Simulation summary

tetragonal In₃Sc₁₂Zr (P4/mmm)
functional: r2SCAN meta-GGA
lattice parameter a: 4.521 angstrom
lattice constant c: 18.38 angstrom

monoclinic AsBi₂In₂Sr₂ (C2/m)
functional: r2SCAN meta-GGA
lattice parameter a: 12.97 angstrom
cell length b: 4.316 angstrom
lattice constant c: 8.607 angstrom

hcp barium (P6₃/mmc)
functional: r2SCAN meta-GGA
lattice parameter a: 4.515 angstrom
lattice constant c: 7.488 angstrom

tetragonal Ag₂Al₃CuW₂ (P4mm), Zr_{W} defect (next to 4 Ag, 4 Al and 4 Cu), site fraction 1/8
functional: r2SCAN meta-GGA
lattice parameter a: 3.807 angstrom
lattice constant c: 8.507 angstrom
⟨d_NN⟩ (dopant site, 12-fold coordination): 2.832 angstrom
relative change in volume per atom: 1.757 %

monoclinic B₄Nb₃ (C2/m), vanadium-for-niobium substitution (7-fold site), site fraction 1/15
functional: r2SCAN meta-GGA
lattice parameter a: 4.543 angstrom
cell length b: 14.04 angstrom
lattice constant c: 3.134 angstrom
⟨d_NN⟩ (dopant site, 7-fold coordination): 2.362 angstrom
relative change in volume per atom: -1.165 %

khatyrkite (Al₂Cu), Ir_{Cu} defect, 6.25% Ir-doped
functional: r2SCAN meta-GGA
lattice parameter a: 6.022 angstrom
lattice constant c: 4.794 angstrom
⟨d_NN⟩ (dopant site, 10-fold coordination): 2.546 angstrom
relative change in volume per atom: 0.616 %

orthorhombic Ga₂In₅Sb₇ (F222)
functional: r2SCAN meta-GGA
lattice parameter a: 3.203 angstrom
cell length b: 8.108 angstrom
lattice constant c: 57.06 angstrom

Hf5Mo5Ge6 (P321), Bi substituting for Ge (next to 2 Ge, 5 Hf and 4 Mo), 1 in 12
functional: r2SCAN meta-GGA
lattice parameter a: 7.784 angstrom
lattice constant c: 5.324 angstrom
⟨d_NN⟩ (dopant site, 11-fold coordination): 2.938 angstrom
relative change in volume per atom: 2.169 %

rhombohedral CoO₂Pt (R3̄m), Ca_{Pt} defect, 25% Ca-doped
functional: r2SCAN meta-GGA
lattice parameter a: 2.860 angstrom
lattice constant c: 18.09 angstrom
⟨d_NN⟩ (dopant site, 2-fold coordination): 2.150 angstrom
relative change in volume per atom: 4.402 %

Cu3PtZn (C2/c)
functional: r2SCAN meta-GGA
lattice parameter a: 4.541 angstrom
cell length b: 13.11 angstrom
lattice constant c: 4.555 angstrom
ρ: 11.80 g/cm3
average distance from each atom to its closest neighbor: 2.582 angstrom
interaxial angle β in the conventional cell: 110.5 degrees

9R-barium ruthenate (R3̄m), Rb_{Ba} defect (site 2 of 2), site fraction 1/6
functional: r2SCAN meta-GGA
lattice parameter a: 5.768 angstrom
lattice constant c: 21.48 angstrom
⟨d_NN⟩ (dopant site, 12-fold coordination): 2.956 angstrom
relative change in volume per atom: 0.224 %

hexagonal Fe₃SiW₂ (P6₃/mmc)
functional: GGA-PBEsol
lattice parameter a: 4.698 angstrom
lattice constant c: 7.555 angstrom

triclinic Hg₅Se₇Zn₂ (P1), As_{Se} defect (site 2 of 4), site fraction 1/14
functional: r2SCAN meta-GGA
lattice parameter a: 6.045 angstrom
cell length b: 7.334 angstrom
lattice constant c: 9.515 angstrom
⟨d_NN⟩ (dopant site, 4-fold coordination): 2.513 angstrom
relative change in volume per atom: -0.518 %

monoclinic Hf₄S₃Se₃Te₂ (Cm), As_{Se} defect (site 2 of 3), site fraction 1/6
functional: r2SCAN+D3(BJ)
lattice parameter a: 26.14 angstrom
cell length b: 3.727 angstrom
lattice constant c: 6.483 angstrom
⟨d_NN⟩ (dopant site, 3-fold coordination): 2.619 angstrom
relative change in volume per atom: -0.678 %

tetragonal AgNi₂Ti₂ (P4/mbm)
functional: r2SCAN meta-GGA
lattice parameter a: 6.938 angstrom
lattice constant c: 2.931 angstrom

rock-salt indium arsenide (Fm3̄m), Li_{In} defect, site fraction 1/16
functional: r2SCAN meta-GGA
lattice parameter a: 5.674 angstrom
⟨d_NN⟩ (dopant site, 6-fold coordination): 2.922 angstrom
relative change in volume per atom: -0.529 %

rhombohedral C₄Nb₃Zr (R3̄m), Si_{C} defect (next to 3 Nb and 3 Zr), site fraction 1/16
functional: r2SCAN meta-GGA
lattice parameter a: 3.236 angstrom
lattice constant c: 31.77 angstrom
⟨d_NN⟩ (dopant site, 6-fold coordination): 2.451 angstrom
relative change in volume per atom: 3.018 %

orthorhombic BaCINO (Pnma)
functional: HSE06 hybrid DFT
lattice parameter a: 8.664 angstrom
cell length b: 4.658 angstrom
lattice constant c: 11.96 angstrom
ρ: 4.215 g/cm3
average distance from each atom to its closest neighbor: 1.997 angstrom
smallest interatomic separation: 1.181 angstrom
experimental value: a = 8.545, b = 4.746, c = 11.601 Å (298 K, powder X-ray diffraction, on the paper's own axes)

Mg2AuAg (P4/mmm)
functional: r2SCAN meta-GGA
lattice parameter a: 4.626 angstrom
lattice constant c: 3.308 angstrom

Zn3V2O8 (Cmce), Ge substituting for V, 1 in 4
functional: r2SCAN meta-GGA
lattice parameter a: 6.028 angstrom
cell length b: 11.52 angstrom
lattice constant c: 8.245 angstrom
⟨d_NN⟩ (dopant site, 4-fold coordination): 1.774 angstrom
relative change in volume per atom: -0.583 %

NiSc, (110)-oriented slab, approximately 9 Å thick
functional: GGA-PBEsol
lattice parameter a: 3.124 angstrom
cell length b: 4.418 angstrom
average distance from each atom to its closest neighbor: 2.568 angstrom
out-of-plane distance between the outermost atoms: 6.719 angstrom

tetragonal AlFrGe (P4/nmm), Si_{Ge} defect, site fraction 1/8
functional: r2SCAN meta-GGA
lattice parameter a: 4.336 angstrom
lattice constant c: 10.13 angstrom
⟨d_NN⟩ (dopant site, 4-fold coordination): 2.583 angstrom
relative change in volume per atom: -0.206 %

2H-niobium disulfide, Ce_{Nb} defect, 25% Ce-doped
functional: r2SCAN+D3(BJ)
lattice parameter a: 3.434 angstrom
lattice constant c: 12.09 angstrom
⟨d_NN⟩ (dopant site, 6-fold coordination): 2.653 angstrom
relative change in volume per atom: 7.397 %

triclinic ordered In₀.₆₂₅Ga₀.₃₇₅Sb (P1), Sn_{Ga} defect (site 3 of 3), site fraction 1/6
functional: r2SCAN meta-GGA
lattice parameter a: 4.571 angstrom
cell length b: 7.875 angstrom
lattice constant c: 15.79 angstrom
⟨d_NN⟩ (dopant site, 4-fold coordination): 2.886 angstrom
relative change in volume per atom: 2.032 %

hexagonal Rh₆Si₄Y (P6̄m2), Pd_{Rh} defect (4-fold site), site fraction 1/18
functional: r2SCAN meta-GGA
lattice parameter a: 6.978 angstrom
lattice constant c: 3.766 angstrom
⟨d_NN⟩ (dopant site, 4-fold coordination): 2.497 angstrom
relative change in volume per atom: 0.296 %

trigonal Al₅Ga₂InN₈ (P3m1)
functional: r2SCAN meta-GGA
lattice parameter a: 3.173 angstrom
lattice constant c: 20.65 angstrom

tetragonal N₃Nb₄, Ce_{Nb} defect (4-fold site), 12.5% Ce-doped
functional: r2SCAN meta-GGA
lattice parameter a: 4.440 angstrom
lattice constant c: 8.946 angstrom
⟨d_NN⟩ (dopant site, 4-fold coordination): 2.351 angstrom
relative change in volume per atom: 5.942 %

tetragonal GaSb₃Zr₂ (P4̄m2), Sn_{Ga} defect, site fraction 1/4
functional: r2SCAN meta-GGA
lattice parameter a: 3.961 angstrom
lattice constant c: 8.781 angstrom
⟨d_NN⟩ (dopant site, 8-fold coordination): 2.968 angstrom
relative change in volume per atom: 1.626 %

Mg2C (Fm-3m), Rh substituting for Mg, 2.5% Rh
functional: r2SCAN meta-GGA
remark: doubtful: the cell's symmetry or starting geometry may have kept it from a lower structure
lattice parameter a: 5.418 angstrom
⟨d_NN⟩ (dopant site, 4-fold coordination): 2.393 angstrom
relative change in volume per atom: -0.239 %

tetragonal Pd₅SiY (P4/mmm), Cu_{Pd} defect (12-fold site), site fraction 1/20
functional: r2SCAN meta-GGA
lattice parameter a: 4.022 angstrom
lattice constant c: 7.030 angstrom
⟨d_NN⟩ (dopant site, 12-fold coordination): 2.876 angstrom
relative change in volume per atom: -0.387 %

orthorhombic CuGeZr (Pnma)
functional: r2SCAN meta-GGA
lattice parameter a: 6.563 angstrom
cell length b: 3.992 angstrom
lattice constant c: 7.380 angstrom
ρ: 7.811 g/cm3
average distance from each atom to its closest neighbor: 2.542 angstrom
smallest interatomic separation: 2.409 angstrom

hexagonal dinickel silicide (P6̄2m), In_{Si} defect (11-fold site), site fraction 1/9
functional: r2SCAN meta-GGA
lattice parameter a: 6.321 angstrom
lattice constant c: 2.904 angstrom
⟨d_NN⟩ (dopant site, 11-fold coordination): 2.642 angstrom
relative change in volume per atom: 4.350 %